First-principles data

crystal  symmetry  case  functional  remark  result  measured
ZnGa2GeAs4  I-42m  -  r²SCAN+rVV10  -  ΔHf -0.33 eV atom⁻¹  -
Ge₃Y₅  P6₃/mcm  -  r²SCAN+rVV10  -  bulk elastic modulus 76 GPa  -
potassium magnesium carbonate  R3̄m  atoms: as cut  G₀W₀@r²SCAN  -  calculated electronic energy gap Eg in the G0W0 approximation 8.28 eV  -
cryolite-type ErF₆K₃  P2₁/c  -  DFT (r2SCAN)  -  density 3.63 g/cm3; formation energy with respect to competing phases 18 meV atom⁻¹  -
La27MgIr17  P1  -  DFT (r2SCAN)  -  density 9.59 g/cm3; formation energy with respect to competing phases 40 meV atom⁻¹; atomization energy per atom 5.78 eV atom⁻¹; density of states at the Fermi level 0.80 per eV per atom  -
InTi₂W  Fm3̄m  -  r²SCAN+rVV10  -  bulk elastic modulus 163 GPa  -
OsGa3  P42/mnm  -  r²SCAN+rVV10  -  elastic shear modulus 80 GPa; E-modulus 201 GPa  -
ditantalum silicide  I4/mcm  -  DFT (r2SCAN)  -  formation energy E_f of the most favorable swap defect between two different elements 4.94 eV  -
Ho3CO2  C2/c  -  DFT (r2SCAN)  4f moments left out  magnetic moment 0.00 Bohr magnetons per atom  -
TiP4O12  Pbcn  no spin  DFT (r2SCAN)  -  density 2.77 g/cm3; atomization energy per atom 5.51 eV atom⁻¹  -
BCrNi₂O₅  Pbam  -  r²SCAN+U  -  density 5.17 g/cm3; formation energy with respect to competing phases -42 meV atom⁻¹  -
Au₂Mg₅  Ibam  -  DFT (r2SCAN)  -  bulk elastic modulus 66 GPa  -
PbSe  Cmcm  -  QSGW  -  smallest direct gap from quasiparticle self-consistent GW 1.69 eV  PbSe (rocksalt, Fm-3m): smallest direct gap = 0.29 eV (300 K, direct)
Ba₄Ga₆O₁₃  Iba2  -  hybrid DFT (HSE06)  -  V/N 15.8 Å3/atom  -
AlFe₃Mn₄  Fmmm  -  DFT (r2SCAN)  -  ΔHf 0.01 eV atom⁻¹  -
AlCuOSe  P4/nmm  -  DFT (r2SCAN)  -  elastic shear modulus 37 GPa; E-modulus 100 GPa  -
Co₂Ge₂Tm  I4/mmm  -  DFT (r2SCAN)  -  elastic shear modulus 82 GPa; E-modulus 199 GPa  -
Mo₁₆O₄₈ScY₁₅  Cm  -  r²SCAN+U  -  density 6.20 g/cm3; formation energy with respect to competing phases 6 meV atom⁻¹  -
Mg18Zn8MnO27  R-3m  -  DFT (r2SCAN)  -  V/N 9.5 Å3/atom  -
C40 niobium disilicide  P6₂22  -  DFT (PBEsol)  -  density 5.74 g/cm3; formation energy with respect to competing phases -231 meV atom⁻¹; density of states at the Fermi level 0.38 per eV per atom  density = 5.7 g/cm³ (hexagonal, 298 K)
La2Zr2O7  Fd-3m  -  r²SCAN, at 300 K with vibrations  -  vibrationally corrected r²SCAN volume at 300 K 14.54 Å3/atom  volume = 14.26 Å³/atom (diffraction)
LuNbSi  P4/nmm  -  DFT (r2SCAN)  the magnetic order is undecided  magnetic moment 0.20 Bohr magnetons per atom  -
Ga₂OSc₄  I4/mmm  -  DFT (r2SCAN)  -  ΔHf -1.34 eV atom⁻¹  -
Ag₂HgSe₂SnTe₂(100) surface  P1  -  r²SCAN+rVV10  -  E_surf 0.36 J m⁻²  -